Calculated properties

[DFT-r2SCAN] TiGaCl6 [R-3]: elastic stiffness c33 = 84.50 GPa, elastic stiffness c44 = 34.34 GPa, isotropic Poisson ratio (VRH) = 0.175, vL (polycrystal) = 4.750 km s⁻¹, shear sound speed (polycrystalline) = 2.980 km s⁻¹, Debye temperature from elastic wave velocities = 348.6 K
[PET-MAD-S 1.6 (machine-learned potential)] Rb2CdGeSe4 [I-4]: ΔEf = -0.95 eV atom⁻¹
[PET-MAD-S 1.6 (machine-learned potential)] Fr2AgBr6 [Fm-3m] (remark: without LO-TO splitting): highest optical phonon frequency at Γ = 194 1/cm
[PET-OMAD-S (machine-learned potential)] Mg2Ni2Si3 [C2/m], uniaxial [100] strain of +1%: volume = 14.0 Å3/atom
[DFT-PBEsol] Fe3Pt2Ni [C2/m], under 3 GPa pressure: volume = 12.5 Å3/atom
[DFT-PBEsol] ErZrBi [P4/nmm], at 6 GPa: volume = 24.4 Å3/atom
[HSE06+D3(BJ)] 1T-tantalum disulfide, uniaxial [11-20] strain of +2%: density of states N(E) averaged over approximately EF ± 0.2 eV = 0.409 states/eV per atom, average band velocity magnitude at EF = 6.764 10⁵ m/s
[DFT (LDA)] Cs2K2HgSb2 [R-3m]: bulk modulus B = 16 GPa
[DFT-PBEsol] vanadium arsenide [I4_1md]: 589 nm reflectivity = 48.24 %, optical constant n at 589 nm = 3.437, optical constant n at 193 nm = 1.489, absorption index k at 193 nm = 2.772
[DFT-HSE06] AgAuIn2S4 [P2221]: average electron effective mass = 0.11 m₀
[WC] HgInPb [C2/m]: volume = 27.0 Å3/atom
[mBJ] CdMnSe2 [Cm], biaxially strained by +1.6% in the (001) plane: computed E_gap = 2.00 eV
[rSCAN] ScZr2Au3Al3 [Amm2], biaxially strained by +2% in the (001) plane: density of states N(E) averaged over approximately EF ± 0.2 eV = 0.404 states/eV per atom
[DFT-PBEsol] MgZnLa2Sn2 [Immm]: bulk modulus B = 58 GPa
[DFT (LDA)] C5FeO5 [C2/c]: computed minimum direct energy gap = 3.685 eV
[DFT-PBEsol] KLaTe4 [P4/nbm]: volume = 34.9 Å3/atom
[DFT (LDA)] CuNiAl12 [R-3], uniaxial [11-20] strain of -1.5%: density of states N(E) averaged over approximately EF ± 0.4 eV = 0.394 states/eV per atom
[SOGGA] V2Al [I4/mcm]: net magnetic moment μ = 0.18 μ_B/atom
[revTPSS] HfTi3CrC5 [R3m], biaxially strained by -2.25% in the (0001) plane: density of states N(E) averaged over approximately EF ± 0.2 eV = 0.274 states/eV per atom
[DFT-PBEsol] Co4NiPt4Cu [Cm], under 6 GPa pressure: longest Ni–neighbour distance in the first coordination sphere = 2.749 Å, relative volume variation = -2.331 %
[revTPSS] Y3ScO6 [R-3], +3% uniaxial strain along [0001]: computed minimum direct energy gap = 4.494 eV
[LAK] lead tetragermanate [C2], +3.6% axial strain along [100] at fixed cross-section (remark: doubtful): reciprocal of the direction-averaged inverse hole effective mass = 2.873 m₀
[r²SCAN+SOC] CaLaIrZn [Amm2], -2.25% axial strain along [001] at fixed cross-section: density of states N(E) averaged over approximately EF ± 0.2 eV = 0.625 states/eV per atom, average band velocity magnitude at EF = 3.634 10⁵ m/s
[GW (G₀W₀@r²SCAN)] zirconium titanate [P-42_1m], uniaxial [001] strain of -1%: computed E_gap = 3.89 eV; vs experimental value: unstrained ZrTiO4 (alloy, Pbcn): band gap = 3.65 eV (diffuse reflectance at room temperature)